DFT results

| Formula | Space group | System | Method | Remark | Result | lab value |
|---|---|---|---|---|---|---|
| monoclinic Cd2P3Cl | C2/c | - | HSE06@PBE | - | calculated band gap 1.8 eV | band gap 1.87 eV (powder) |
| (010) monoclinic ScY2NaS4 surface | C2/m | 3.9 Å film | DFT-PBE | - | work function 2.6 eV | - |
| cubic Hf4C3N | Pm-3m | - | revPBE | doubtful: it includes the strain energy of another functional's geometry | energy of mixing from HfN and HfC in the Fm-3m structure -59.56 meV/atom | - |
| trigonal Si2CGe | P3m1 | - | DFT (LDA) | - | density of states within about 0.4 eV of the Fermi level 0.163 states/eV per atom | - |
| (010) orthorhombic MoW5 surface | Cmmm | 4.5 Å film | DFT-PBE | - | surface energy 3.0 J/m² | - |
| Co4HfZrSi4 | C2/m | - | DFT-PBE | - | density of states within about 0.2 eV of the Fermi level 0.554 states/eV per atom | - |
| rock-salt zirconium(III) nitride | Fm-3m | neutral V_Zr defect, 32-atom cell | DFT-PBE | - | density of states within about 0.4 eV of the Fermi level 0.328 states/eV per atom | - |
| (11-20) trigonal Zn3MgO4 surface | P3m1 | 8.2 Å film | HSE06@PBE | - | calculated band gap 3.4 eV | Mg0.25Zn0.75O (alloy, wurtzite, P63mc): band gap 3.8 eV (film, 300 K, optical absorption) |